Simulation summary

Compound, Symmetry, Method, Calculated band-gap energy [eV], measured
orthorhombic ordered Cd0.25Zn0.75S, Amm2, HSE06 hybrid DFT, 2.8, "Cd0.25Zn0.75S (alloy, P63mc): band gap 3.2 eV (film, optical absorption)"